formula; symmetry; theory; cell volume per atom [Å3/atom]; experimental value
rhombohedral NdOF; R-3m, No. 166; rev-vdW-DF2; 14.9; volume 14.74 Å³/atom (diffraction)